Computed values

Calculations on Mg substituting for Mo in scheelite-type BaMoO4 (I41/a) (1 in 4) with DD-RSH-CAM (remark: doubtful: the result may owe much to the strain of another method's geometry) yield a calculated maximum bandgap in the neighbourhood of the Fermi energy of 4.402 eV, a calculated highest occupied to lowest unoccupied eigenvalue gap of 4.402 eV, a total spin moment per cell of 2 Bohr magnetons and a maximum site-projected spin moment of 0.599 Bohr magnetons. Experiment gives BaMoO4 (I41/a) an optical gap of 4.43 eV (at an unstated temperature, by optical absorption, on a single crystal).

With HSE06 hybrid DFT, we obtain for a neutral Ga vacancy (site 2 of 2) in LiAgGa2Se4 (I-4) (32-atom cell) a calculated maximum bandgap in the neighbourhood of the Fermi energy of 2.120 eV and a calculated highest occupied to lowest unoccupied eigenvalue gap of 0.000 eV. As measured, undoped Li0.5Ag0.5GaSe2 (alloy, I-42d) has a band gap of 2.2 eV.

With HSE06 hybrid DFT, we obtain for the point defect Mn_Zn in zinc-blende ZnS (F-43m, #216) (site fraction 1/16) a calculated maximum bandgap in the neighbourhood of the Fermi energy of 3.118 eV, a calculated highest occupied to lowest unoccupied eigenvalue gap of 3.118 eV, a total spin moment per cell of 5 Bohr magnetons and a maximum site-projected spin moment of 4.451 Bohr magnetons. When undoped ZnS (β, F-43m) is measured, the band gap is 3.6 eV (0 K).

With rVV10, we obtain for AuI (Cmcm) a calculated maximum bandgap in the neighbourhood of the Fermi energy of 1.339 eV and a calculated highest occupied to lowest unoccupied eigenvalue gap of 1.339 eV.

With HSE06 hybrid DFT, we obtain for Bi2WO6 (P42/mnm) a calculated maximum bandgap in the neighbourhood of the Fermi energy of 2.419 eV and a calculated highest occupied to lowest unoccupied eigenvalue gap of 2.419 eV.

With GAM, we obtain for α-SrSiO3 (C2/c, #15) a calculated maximum bandgap in the neighbourhood of the Fermi energy of 4.686 eV and a calculated highest occupied to lowest unoccupied eigenvalue gap of 4.686 eV.

Calculations on GaNbO4 (C2/m) with DFT (PBEsol) yield a calculated maximum bandgap in the neighbourhood of the Fermi energy of 3.598 eV and a calculated highest occupied to lowest unoccupied eigenvalue gap of 3.598 eV.

Calculations on Zn substituting for Mg (site 1 of 3) in Mg3Cd2HgTe6 (Cm) (1 in 9) with PBEsol+D3(BJ) yield a calculated maximum bandgap in the neighbourhood of the Fermi energy of 0.880 eV and a calculated highest occupied to lowest unoccupied eigenvalue gap of 0.880 eV.

Calculations on the point defect Pb_In in monoclinic Al4GaInSb6 (Pm, #6) (site fraction 1/4) with mTASK yield a calculated maximum bandgap in the neighbourhood of the Fermi energy of 0.830 eV and a calculated highest occupied to lowest unoccupied eigenvalue gap of 0.000 eV.

Calculations on the point defect Y_Sc in orthorhombic NbSc2LiN4 (Fmm2, #42) (site fraction 1/8) with mBEEF yield a calculated maximum bandgap in the neighbourhood of the Fermi energy of 1.212 eV and a calculated highest occupied to lowest unoccupied eigenvalue gap of 1.212 eV.

With DD-r²SCANH, we obtain for Cs2ThBrI5 (I4mm) a calculated maximum bandgap in the neighbourhood of the Fermi energy of 5.100 eV and a calculated highest occupied to lowest unoccupied eigenvalue gap of 5.100 eV.

With r2SCAN meta-GGA, we obtain for Zn7Se5Te2 (R3m) a calculated maximum bandgap in the neighbourhood of the Fermi energy of 1.022 eV and a calculated highest occupied to lowest unoccupied eigenvalue gap of 1.022 eV.

Calculations on orthorhombic AlB2PAs2 (Imm2, #44) with WC yield a calculated maximum bandgap in the neighbourhood of the Fermi energy of 0.580 eV and a calculated highest occupied to lowest unoccupied eigenvalue gap of 0.580 eV.

Calculations on the point defect As_P (next to 4 Al) in hexagonal Al2GaP3 (P63mc, #186) (site fraction 1/18) with HSE06 hybrid DFT yield a calculated maximum bandgap in the neighbourhood of the Fermi energy of 2.255 eV and a calculated highest occupied to lowest unoccupied eigenvalue gap of 2.255 eV.

Calculations on the neutral point defect Na_Br in cubic Na4BrI3 (Pm-3m, #221) (32 atoms per supercell) with HSE06 hybrid DFT yield a calculated maximum bandgap in the neighbourhood of the Fermi energy of 3.402 eV and a calculated highest occupied to lowest unoccupied eigenvalue gap of 1.720 eV.

Calculations on the neutral point defect Va_Zn (site 2 of 2) in rhombohedral Zn2Hg2Se3Te (R3m, #160) (32 atoms per supercell) with HSE06 hybrid DFT (remark: doubtful: the moment doesn't fit the electron count, so bands are partly filled on this k-mesh) yield a calculated maximum bandgap in the neighbourhood of the Fermi energy of 0.399 eV, a calculated highest occupied to lowest unoccupied eigenvalue gap of 0.000 eV, a total spin moment per cell of 1 Bohr magnetons and a maximum site-projected spin moment of 0.225 Bohr magnetons.

With HSE06 hybrid DFT, we obtain for the point defect Cu_Zn in paraelectric alpha-ZnK2Br4 (12.5% Cu-doped) a calculated maximum bandgap in the neighbourhood of the Fermi energy of 2.958 eV, a calculated highest occupied to lowest unoccupied eigenvalue gap of 1.961 eV, a total spin moment per cell of 1 Bohr magnetons and a maximum site-projected spin moment of 0.624 Bohr magnetons.

Calculations on the neutral point defect S_i in rhombohedral ZnGaInO4 (R3m, #160) (28 atoms per supercell) with r2SCAN meta-GGA yield a calculated maximum bandgap in the neighbourhood of the Fermi energy of 1.256 eV and a calculated highest occupied to lowest unoccupied eigenvalue gap of 1.256 eV. As measured, undoped ZnGaInO4 (phase not stated) has a band gap of 3.4 eV.

With HSE06 hybrid DFT, we obtain for the point defect Sr_Y (site 2 of 2) in hexagonal InYO3 (P63cm, #185) (site fraction 1/6) a calculated maximum bandgap in the neighbourhood of the Fermi energy of 3.211 eV, a calculated highest occupied to lowest unoccupied eigenvalue gap of 0.000 eV, a total spin moment per cell of 1 Bohr magnetons and a maximum site-projected spin moment of 0.096 Bohr magnetons. When undoped InYO3 (P63cm) is measured, the band gap is 3.8 eV (powder, diffuse reflectance edge).

Calculations on the point defect Cr_In (site 1 of 2) in c-In2O3 (site fraction 1/16) with DFT (PBEsol) yield a calculated maximum bandgap in the neighbourhood of the Fermi energy of 1.217 eV and a calculated highest occupied to lowest unoccupied eigenvalue gap of 0.000 eV. Measurements on undoped In2O3 (cubic, Ia-3) find a band gap of 2.8 eV.

Calculations on tetragonal Cd4SSeTe2 (I-42m, #121) with PBEsol+D3(BJ) yield a calculated maximum bandgap in the neighbourhood of the Fermi energy of 0.377 eV and a calculated highest occupied to lowest unoccupied eigenvalue gap of 0.377 eV.

Calculations on the point defect O_N (3-fold site) in trigonal Hf2NaN3 (P-3m1, #164) (3.7% O-doped) with HSE06 hybrid DFT yield a calculated maximum bandgap in the neighbourhood of the Fermi energy of 2.806 eV and a calculated highest occupied to lowest unoccupied eigenvalue gap of 0.000 eV.

Calculations on the point defect Ga_Sn (site 2 of 3) in orthorhombic Sn3Ge4Si3 (Imm2, #44) (site fraction 1/9) with HSE06 hybrid DFT yield a calculated maximum bandgap in the neighbourhood of the Fermi energy of 0.446 eV and a calculated highest occupied to lowest unoccupied eigenvalue gap of 0.000 eV.

With HSE06 hybrid DFT, we obtain for the point defect Cd_Zn (site 2 of 2) in monoclinic ZnHgTe2 (P2, #3) (site fraction 1/6) a calculated maximum bandgap in the neighbourhood of the Fermi energy of 0.898 eV and a calculated highest occupied to lowest unoccupied eigenvalue gap of 0.898 eV.